V2Te2O7F2 (P-1): theory against experiment

Volume: measured: 13.18 Å³/atom (293 K, diffraction) | calculated: r2SCAN+U+rVV10 12.72 Å³/atom; r2SCAN+rVV10 12.71 Å³/atom